First-principles data

DFT-PBEsol gives antifluorite Na2S (space group Fm-3m) (-2% biaxial strain in the (001) plane) a bulk modulus B of 33 GPa. Measurements on unstrained Na2S (antifluorite, Fm-3m) find a bulk modulus of 49.4 GPa.

DFT-PBEsol gives As1 B4 N3 (space group P$\bar{4}$3m, #215) a bulk modulus B of 268 GPa.

PET-OMAD-S (machine-learned potential) gives ZrNi2Al (space group Fm-3m) a bulk modulus B of 152 GPa.

DFT-PBEsol gives alpha-titanium (space group P6$_3$/mmc, #194) a bulk modulus B of 119 GPa. As measured, Ti (P63/mmc) has a bulk modulus of 104 GPa (293 K).

DFT-PBE predicts that rocksalt niobium carbide has a bulk modulus B of 302 GPa. In the lab, it shows a bulk modulus of 300 GPa (ultrasonic).

DFT-PBEsol gives ordered AlSb$_{0.75}$As$_{0.25}$ (space group R3m, #160) a bulk modulus B of 57 GPa.

DFT-r2SCAN gives ordered Hf$_{0.25}$Zr$_{0.75}$N (space group P$\bar{6}$m2, #187) a bulk modulus B of 263 GPa.

PET-OMAD-S (machine-learned potential) predicts that magnesium telluride (space group Fm$\bar{3}$m, #225) has a bulk modulus B of 53 GPa.

DFT-PBEsol predicts that N3 Ta1 W2 (space group P$\bar{6}$2m, #189) has a bulk modulus B of 391 GPa.

PET-MAD-S 1.6 (machine-learned potential) predicts that Na1 Sb1 Sr1 (space group P$\bar{6}$2m, #189) has a bulk modulus B of 30 GPa.

DFT-PBEsol gives Al1 C1 Mo1 Nb1 (space group P$\bar{6}$m2, #187) a bulk modulus B of 194 GPa.

PET-OMat-S (machine-learned potential) gives B1 Ga1 P2 (space group R3m, #160) a bulk modulus B of 104 GPa.

DFT-r2SCAN predicts that Hf1 N4 Nb1 Ti2 (space group P$\bar{6}$m2, #187) has a bulk modulus B of 292 GPa.

PET-OMAD-S (machine-learned potential) predicts that rocksalt scandium monosulfide (under 2.5 GPa) has a bulk modulus B of 114 GPa.

DFT (LDA) predicts that SnZrSe4 (space group I-4) has a bulk modulus B of 21 GPa.

DFT-r2SCAN gives CdIn2 (space group Fm-3m) a bulk modulus B of 41 GPa.

DFT-PBEsol gives C3 Hf1 Ti1 W1 (space group P3m1, #156) a bulk modulus B of 299 GPa.

DFT-PBEsol predicts that Ga1 Li2 Pd1 (space group F$\bar{4}$3m, #216) has a bulk modulus B of 77 GPa.

PET-OMAD-S (machine-learned potential) gives Bi2 Ca1 Mg2 (space group P$\bar{3}$m1, #164) (under 1 GPa) a bulk modulus B of 41 GPa. In experiments on Bi2 Ca1 Mg2 (P-3m1) at ambient pressure, the bulk modulus is 36 GPa (resonant ultrasound spectroscopy).

DFT-r2SCAN predicts that CoGe (space group Pm-3m) has a bulk modulus B of 174 GPa.

DFT-PBEsol gives ordered Zn$_{0.5}$Cd$_{0.5}$O (space group P4/mmm, #123) a bulk modulus B of 161 GPa.

PET-OMAD-S (machine-learned potential) predicts that ScAg2Mg (space group Fm-3m) has a bulk modulus B of 76 GPa.

DFT-PBEsol predicts that Cu1 Rh3 (space group P$\bar{6}$m2, #187) has a bulk modulus B of 255 GPa.

DFT-PBE predicts that KI (space group Fm-3m) (at 3 GPa) has a bulk modulus B of 24 GPa. Experimentally, KI (Fm-3m) at ambient pressure has a bulk modulus of 11.7 GPa.